Computed values

## NaBaP (F-43m)
r2SCAN results
median optical excitation energy: 3.994 eV

## AlMn (P4/mmm, #123), ε_biax = +1.2% in the (001) plane
WC results
remark: not the ground state
net spin moment: 0.00 μ_B/atom

## SrNi2Ga2 (P4/nmm, #129)
HSE06 results
calculated band gap: 0.00 eV

## FePt3 (R-3m, #166)
optB88-vdW results
electronic density of states near the Fermi level (within about 0.2 eV): 1.037 states/eV per atom
mean Fermi speed: 4.211 10⁵ m/s
degree of spin polarisation around EF: -1.25 %
largest local spin magnetic moment μ_spin: 2.889 Bohr magnetons
expt.: FePt3 (Cu3Au type, Pm-3m): ordered moment 3.3 μB (for Fe, atomically ordered, neutron diffraction)

## MnGa2 (P4/mmm, #123)
optPBE-vdW results
C12: -2.68 GPa
C13: 47.63 GPa
C33: 264.2 GPa
C44: 59.49 GPa
largest local spin magnetic moment μ_spin: 1.627 Bohr magnetons
Poisson's ratio (Hill): 0.233

## NaS2TaO7 (Cmcm, #63)
r²SCAN+D3(BJ) results
average volume per atom: 13.4 A^3/atom

## LiFeSn2O6 (R3), spins parallel
DSH results
largest local spin magnetic moment μ_spin: 4.391 Bohr magnetons

## Hg2NCl (P63/mmc)
HSE06 results
calculated band gap: 2.52 eV

## C14H22CuN4 (P-1, #2)
HSE06+D3(BJ) results
remark: doubtful: the cell isn't fully relaxed
average volume per atom: 8.3 A^3/atom
expt.: volume 8.91 Å³/atom (173 K, diffraction)

## NbMo (Pm-3m, #221), uniaxial [110] strain of -3%, laterally clamped
PET-OMAD-S (machine-learned potential) results
strain energy: 13.45 meV atom⁻¹
σ_uniaxial (tensile > 0): -9.110 GPa

## delta-potassium hexafluoroaluminate, +2% equibiaxial strain in (001), other strain components zero
HSE06 results
calculated smallest direct gap: 8.309 eV
strain energy: 3.318 meV atom⁻¹
mean in-plane normal stress in the tension-positive convention: 1.924 GPa

## La3RhTe2 (I4/mmm)
r²SCAN+SOC results
average volume per atom: 32.4 A^3/atom